| compound | space group | system | theory | remark | calculated E_gap [eV] | expt. |
|---|---|---|---|---|---|---|
| rocksalt gallium(III) arsenide | - | fixed AlAs cell | PW91 | - | 0.00 | unstrained GaAs (phase not stated): band gap 1.43 eV (near room temperature) |
| L12 FeNi3 | - | +0.5% [111] uniaxial strain | DFT-PBEsol | - | 0.00 | - |
| ordered Hf0.5Zr0.25Ti0.25O2 | I-42m | - | HSEsol | - | 5.03 | - |
| SnSeTe | P3m1 | at a pressure of 2 GPa | PBE+rVV10L | - | 0.00 | - |
| double perovskite LiSr2ReO6 | Fm-3m | - | r2SCAN+SOC | - | 2.11 | - |
| ordered Ba0.5Ca0.5TiO3 | Fm-3m | - | DFT (r2SCAN) | - | 2.24 | - |
| AuLi5Cl6 | R3 | - | PBE0@PBE | - | 4.74 | - |
| Ru2GeSi | P21 | - | DFT (LDA) | doubtful: the gap is so narrow that the bands may be crossed or inverted | 0.12 | RuSi0.5Ge0.5 (alloy, P213): band gap 0.2 eV (electrical transport) |
| GaTaC2 | P63mc | - | PBE0 | - | 1.77 | - |
| hcp cadmium metal | - | (10-10)-plane biaxial strain: -4.5% | DFT-PBEsol | - | 0.00 | unstrained Cd (P63/mmc): band gap 0 eV (a metal, no gap) |
| MoAsF | R3m | +2.25% uniaxial strain along [1-100], other dimensions held | GW (G₀W₀@PBE) | - | 1.52 | - |
| MgMnSSe | Pmm2 | - | DFT-PBE | not the ground state | 0.92 | - |
| MgCo6Ge6 | P6/mmm | - | rSCAN | - | 0.00 | - |
| Ni2WSn | Fm-3m | - | PW91 | - | 0.00 | - |
| Al7As4Sb3 | R3m | (0001)-plane biaxial strain: -1.5% | DFT-PBE | - | 0.51 | Al7As4Sb3 (alloy, F-43m): band gap 1.64 eV (film, photocurrent spectrum) |
| silicon (Si) | - | - | DFT (LDA) | - | 0.48 | band gap 1.1 eV (crystalline) |
| InGaSe2 | P63mc | - | HSEsol | - | 1.12 | - |
| Ba2SnTiO6 | P4/mmm | - | MS2 | - | 2.25 | - |
| ordered In0.4Ga0.6N | R-3m | - | AM05 | - | 0.27 | In0.4Ga0.6N (alloy, P63mc): band gap 2.05 eV (film, optical transmission) |
| YLuSe2F2 | R-3m | (0001)-plane biaxial strain: +0.8% | HSE06@PBE | - | 2.87 | - |
| Zr2Ti3N5 | R-3m | +1% biaxial strain in the (0001) plane | DFT-PBE | - | 0.00 | - |
| FeCoB | Amm2 | +3% uniaxial strain along [100], other dimensions held | DFT-PBE | - | 0.00 | - |
| Ga4PAs3 | Amm2 | - | DFT-PBEsol | - | 0.70 | Ga4PAs3 (alloy, F-43m): band gap 1.72 eV (film, photoluminescence) |
| Y2PTe2Se | P-3m1 | on the lattice of Y2PTe2S | DFT-PBE | - | 0.00 | - |
| LaFe3B4O12 | R32 | +0.75% biaxial strain in the (0001) plane | hybrid DFT (HSE06) | not the ground state | 3.35 | - |
| YLaN2 | P4/mmm | - | revPBE | - | 0.00 | - |
| InGaO3 | Cm | - | PBE0@PBE | - | 3.72 | InGaO3 (β-Ga2O3 type, C2/m): band gap 3.3 eV (approximate) |
| cubic CaTiO3 | Pm-3m | - | DFT-PBE | - | 1.95 | CaTiO3 (perovskite): band gap 3.5 eV (approximate value) |
| Cs4PbCl6 | R-3c | - | DFT-PBEsol | - | 4.27 | optical gap 4.37 eV (optical absorption) |
| Al4TeSeS2 | P3m1 | on the lattice of Ga4TeSeS2 | HSEsol | - | 1.50 | - |
| BiSbSe3 | - | two-dimensional crystal | DFT-PBEsol | - | 0.58 | - |
| Ga3PAsSb | P3m1 | +0.75% biaxial strain in the (0001) plane | DFT (LDA) | - | 0.00 | - |